Simulation summary

* trigonal TaNbC (P3m1, #156): DFT (PBEsol) density of states within about 0.2 eV of the Fermi level 0.304 states/eV per atom, mean Fermi velocity 3.191 10⁵ m/s
* tetragonal CsRbOs₄O₁₂ (I-4m2, #119): DFT (PBEsol) volume 14.4 Å³ per atom
* monoclinic InScO₃ (C2/m, #12), pressurized to 10 GPa: GLLB-SC theoretical smallest direct gap 5.866 eV
* MnP-type FeAs (Pnma), +2.4% biaxial strain in the (010) plane, other dimensions held: r2SCAN meta-GGA magnetic moment 0.00 μB per atom
* hexagonal tungsten triselenide (P6/mmm, #191): DFT (PBEsol) volume 31.8 Å³ per atom
* Li2CaSiO4 (I-42m), at 10 GPa: HSE06@PBE theoretical smallest direct gap 8.387 eV
* ScGaTa2O8 (Imm2): SevenNet-0 (machine-learned potential) (remark: without LO-TO splitting) highest zone-center phonon 806 cm⁻¹
* ZrO2 (P42/nmc): DFT (PBE) volume 11.5 Å³ per atom; vs experiment: volume 11.13 Å³/atom (diffraction)